HSE06+D3 gives BaBiO2I (Pnma) a computed Eg of 4.25 eV.

hybrid DFT (HSE06) gives AgScTe2 (P-3m1) a computed Eg of 0.82 eV.

hybrid DFT (HSE06) predicts that IrPTe (Pca21) has a computed Eg of 1.39 eV.

r2SCAN+rVV10 predicts that Hg3Zn3Se2S4 (P-4m2) has a computed Eg of 0.66 eV.

r2SCAN+rVV10 predicts that LuOBr (R-3m) has a computed Eg of 4.16 eV.

DFT (r2SCAN) gives Sr2CdH4F2 (I4/mmm) a computed Eg of 2.60 eV.

hybrid DFT (HSE06) gives Hg2W3MoSe6S2 (R-3m) a computed Eg of 0.61 eV.

hybrid DFT (HSE06) gives Ca2CdTe3 (P-3m1) a computed Eg of 1.83 eV.

G0W0 with spin-orbit coupling gives zincblende boron arsenide a computed Eg of 1.99 eV. As measured, it has a band gap of 1.82 eV (zincblende).

r2SCAN+U gives CuAlF5 (C2/c) a computed Eg of 3.58 eV.

hybrid DFT (HSE06) predicts that magnesium hafnate (MgHfO3) (R3c) has a computed Eg of 6.93 eV.

hybrid DFT (HSE06) predicts that Os3Te2Se4 (Pbca) has a computed Eg of 0.26 eV.

hybrid DFT (HSE06) predicts that diamond-cubic germanium has a computed Eg of 0.77 eV.

r2SCANh predicts that GeWO4 (Cmmm) has a computed Eg of 0.92 eV.

G0W0 with spin-orbit coupling predicts that Zn2SiS4 (I-4) has a computed Eg of 4.37 eV.

hybrid DFT (HSE06) gives GaGe2Si4As (Pmm2) a computed Eg of 0.76 eV.

DD-r2SCANH with spin-orbit coupling gives TlBiTiSnO6 (R3m) a computed Eg of 3.22 eV.

hybrid DFT (HSE06) gives GaTaN2 (R3m) a computed Eg of 0.66 eV.

DD-RSH-CAM predicts that NaB3C (Pnma) has a computed Eg of 2.01 eV.

HSE06+D3 predicts that Ag2PtO2 (Immm) has a computed Eg of 1.38 eV.

hybrid DFT (HSE06) predicts that aluminum monosulfide (AlS) (R-3m) has a computed Eg of 2.07 eV.

DFT (r2SCAN) gives YW4C4 (I4/m) a computed Eg of 0.00 eV.

DFT (r2SCAN) predicts that SrLaBi2S4F2 (P4mm) has a computed Eg of 0.00 eV.

r2SCANh gives AgTaO3 (R-3c) a computed Eg of 3.21 eV.

DFT (r2SCAN) gives half-Heusler yttrium palladium bismuthide a computed Eg of 0.18 eV. Experimentally, it has a band gap of 0.1 eV (4.6 K, scanning tunnelling spectroscopy).

hybrid DFT (HSE06) gives Cs6CdIn6Sn6 (R-3) a computed Eg of 0.99 eV.

HSE06+D3 gives P2Te2S (R-3m) a computed Eg of 0.60 eV.

DFT (r2SCAN) predicts that Sr6Tl2Ga9Al6Ge31 (R32) has a computed Eg of 0.00 eV.

HSE06+D3 predicts that AgAlP2S6 (P-31c) has a computed Eg of 2.93 eV.

hybrid DFT (HSE06) predicts that quartz (silica) (P3121) has a computed Eg of 7.78 eV. Experiment gives SiO2 (P3121) a band gap of 8.9 eV (hexagonal, direct).

hybrid DFT (HSE06) gives ordered Ge0.125Si0.875O2 (P3121) a computed Eg of 7.30 eV.

hybrid DFT (HSE06) gives ordered In0.75Al0.25P (P-43m) a computed Eg of 2.02 eV. When In0.75Al0.25P (alloy, P63mc) is measured, the band gap is 2.05 eV (nanostructure, 300 K, cathodoluminescence).